Simulation summary

Task: estimate the LDA (VWN) result for Ti3Co3Si2Ge (space group P-6) (remark: doubtful: it includes the strain energy of another functional's geometry).
Answer: energy of mixing ΔE_mix (reference states: TiCoGe and TiCoSi, both in space group P-62m) -8.976 meV atom⁻¹

Q: What does PBE+D3(BJ) give for MgO (space group Fm-3m)?
A: The V/N is 9.3 Å3/atom.
In the lab, it shows a volume of 9.33 Å³/atom (298 K, diffraction).

Q: What does DFT-PBEsol give for W2TaN3 (space group P-62m) (remark: doubtful)?
A: The near-Fermi-level density of states (DOS, window half-width ≈ 0.2 eV) is 0.458 states/eV per atom.

Task: estimate the DFT-PBE result for ordered ZnSe0.5S0.5 (space group P3m1).
Answer: theoretical E_gap 1.76 eV

Q: What does MS2 give for a nanosheet of P-AuBr (4L)?
A: The harmonic mean of the directional hole effective masses is 0.391 m₀.

Task: estimate the DFT-PBE result for a (100)-oriented RuGeS surface (space group Pmn21) (d_slab = 5.9 Å).
Answer: CBM depth below vacuum 4.48 eV

Q: What does DFT-PBE give for aluminum-site manganese (site 2 of 3) in Ga2InAl3N6 (space group P1) (on 1 of 9 sublattice sites)?
A: The net μ_spin per cell is 4 μB.

Task: estimate the DFT-PBEsol result for the (110) surface of Ti2CuAl (space group Pmmm) (4.6 Å film).
Answer: near-Fermi-level density of states (DOS, window half-width ≈ 0.2 eV) 1.360 states/eV per atom

Q: What does DFT-PBEsol give for a (101)-oriented GaNaTe2 surface (space group I4/mcm) (d_slab = 7.8 Å)?
A: The specific surface energy is 0.41 J/m^2.

Q: What does DFT-PBEsol give for a (110)-oriented ScNaCs2I6 surface (space group Fm-3m) (d_slab = 8.4 Å)?
A: The theoretical E_gap is 2.46 eV.
Experiment gives bulk ScNaCs2I6 (Fm-3m) an optical gap of 3.1 eV (powder, diffuse reflectance).

Task: estimate the MACE-MPA-0 (machine-learned potential) result for a neutral vacancy on the oxygen sublattice (next to 2 Ge and 2 Mg) in MgGeO3 (space group R32) (pure-element reservoirs, 40-atom supercell).
Answer: formation energy 4.72 eV

Q: What does LAK give for a nanosheet of ScHO2 (space group Cmc21) (2L)?
A: The CBM depth below vacuum is 0.82 eV.